Q: What does r2SCAN+rVV10 give for Hf0.5Zr0.5O2 in the polar orthorhombic Pca2_1 structure doped with Si at 6.25% of cation sites and containing uncompensated O vacancies at 1.56% of O sites (stress-free, one quasi-random Hf15Zr15Si2O63 cell) (remark: not checked against measurements)?
A: The unit-cell parameter a is 5.272 Å, the unit-cell edge b is 5.021 Å and the unit-cell edge c is 5.044 Å.

Q: What does r2SCAN+rVV10 give for TiO2:Al (rutile, 2 Al_Ti + 1 V_O in 16 f.u.) (one quasi-random cell, stress-free, space group Cm, the ideal rutile cell's axes a ≤ b) (remark: not checked against measurements)?
A: The cell parameter a is 4.560 Å, the cell parameter along the b axis is 4.560 Å, the cell parameter along the c axis is 2.948 Å, the V/Z is 30.64 Å^3 and the max. cell-angle deviation from 90° is 0.9 deg.

Q: What does DFT-LDA give for GaN in the flat-layer P6_3/mmc-type hexagonal structure (planarity imposed), 33.3% of cation sites occupied by Sc (clamped to the wurtzite phase's (0001) plane at -3% biaxial strain, one quasi-random Ga32Sc16N48 cell) (remark: not checked against measurements)?
A: The unit-cell parameter a is 3.172 Å and the unit-cell edge c is 5.584 Å.

Q: What does r2SCAN+rVV10 give for the 180° domain wall on (11-20) in wurtzite Al0.750Mg0.125Hf0.125N (the armchair inversion boundary, one random arrangement of 240 sites)?
A: The single-domain lattice constant a is 3.203 Å and the unit-cell parameter c in the single-domain state is 5.016 Å.

Q: What does r2SCAN+rVV10 give for Y/W co-substituted Pca2₁ ZrO2 (Y on 12.5% of cation sites, W on 6.25% of cation sites) (stress-free, one quasi-random Zr26Y4W2O64 cell) (remark: not checked against measurements)?
A: The unit-cell parameter a is 5.302 Å, the unit-cell edge b is 5.089 Å and the unit-cell edge c is 5.109 Å.

Task: estimate the r2SCAN+rVV10 result for polar orthorhombic (Pca21) HfO2 with V on 3.12% of the cation sites and N on 1.56% of the anion sites (stress-free, one quasi-random Hf31VO63N cell) (remark: not checked against measurements).
Answer: unit-cell parameter a 5.236 Å, unit-cell edge b 5.008 Å and unit-cell edge c 5.039 Å

Q: What does DFT-LDA give for polar orthorhombic ZrO2 (space group 29) with cation-site La at 6.25% and compensating O vacancies on 1.56% of the O sublattice ((111) film at -2% biaxial strain, one quasi-random Zr30La2O63 cell) (remark: not checked against measurements)?
A: The unit-cell parameter a is 5.192 Å, the unit-cell edge b is 5.020 Å and the unit-cell edge c is 5.069 Å.

Task: estimate the r2SCAN+rVV10 result for zinc blende AlN with Mg on 4.17% of the cation sites and Hf on 4.17% of the cation sites (stress-free, one quasi-random Al44Mg2Hf2N48 cell) (remark: not checked against measurements).
Answer: unit-cell parameter a 4.403 Å

Task: estimate the DFT-LDA result for rock-salt AlN with 12.5% of the cations replaced by Zn and 4.17% of the N atoms removed for charge neutrality (stress-free, one quasi-random Al42Zn6N46 cell) (remark: not checked against measurements).
Answer: unit-cell parameter a 4.050 Å

Experiment gives YAu (Pm-3m) a = 3.559 Å (diffraction).
Q: What does r2SCAN meta-GGA give for B2 YAu?
A: The a-axis lattice constant is 3.586 Å.

Task: estimate the r2SCAN+rVV10 result for rock salt GaN with Lu on 41.7% of the cation sites (stress-free, one quasi-random Ga28Lu20N48 cell) (remark: not checked against measurements).
Answer: unit-cell parameter a 4.501 Å

Task: estimate the DFT-LDA result for polar orthorhombic HfO2 (space group 29) with cation-site Sc at 12.5% and compensating O vacancies on 3.12% of the O sublattice ((111) film at -2% biaxial strain, one quasi-random Hf28Sc4O62 cell) (remark: not checked against measurements).
Answer: unit-cell parameter a 5.107 Å, unit-cell edge b 4.959 Å and unit-cell edge c 4.994 Å

Q: What does DFT (PBEsol) give for anatase TiO2 with 2 N for O and 1 O vacancy in 16 formula units (lowest arrangement found, stress-free, space group Pm, the ideal anatase cell's axes a ≤ b) (remark: not checked against measurements)?
A: The cell parameter a is 3.748 Å, the cell parameter along the b axis is 3.796 Å, the cell parameter along the c axis is 9.712 Å, the V/Z is 34.54 Å^3 and the max. cell-angle deviation from 90° is 0.3 deg.

Task: estimate the DFT-LDA result for wurtzite AlN with Si on 12.5% of the cation sites and compensating vacancies on 4.17% of the cation sites (stress-free, one quasi-random Al40Si6N48 cell) (remark: not checked against measurements).
Answer: unit-cell parameter a 3.073 Å and unit-cell edge c 4.917 Å

Q: What does r2SCAN+rVV10 give for magnesium and silicon co-doped AlN, hexagonal BN-like polymorph with planarity enforced, 8.33% and 8.33% of cation sites respectively (stress-free, one quasi-random Al40Mg4Si4N48 cell) (remark: not checked against measurements)?
A: The unit-cell parameter a is 3.298 Å and the unit-cell edge c is 4.131 Å.

Task: estimate the DFT (PBEsol) result for a (001) superlattice of perovskite SrTiO3 and SrHfO3 (1 and 1 cation planes in turn, stress-free, space group Pc, pseudocubic axes a ≤ b) (remark: not checked against measurements; its symmetry isn't settled).
Answer: cell parameter a 3.988 Å, cell parameter along the b axis 3.988 Å, cell parameter along the c axis 3.989 Å, V/Z 63.46 Å^3, average bond angle at the anions bridging octahedra 162.9 deg and max. cell-angle deviation from 90° 0.1 deg